Computed values

Calculations on ScPt₂Zn [Fm3̄m] with DFT (PBE) yield a volume of 16.2 Å^3/atom.
With r²SCAN+U+rVV10, we obtain for Ra₂CrWO₆ [Cmc2₁] a volume of 14.2 Å^3/atom.
With r²SCAN+U+rVV10, we obtain for CaFeO₂ [P4̄m2] a volume of 12.3 Å^3/atom. When CaFeO2 (P4/mmm) is measured, the volume is 12.69 Å³/atom (diffraction).
Calculations on TlInO₂Cl₂ [Pmm2] with r2SCAN meta-GGA yield a volume of 21.1 Å^3/atom.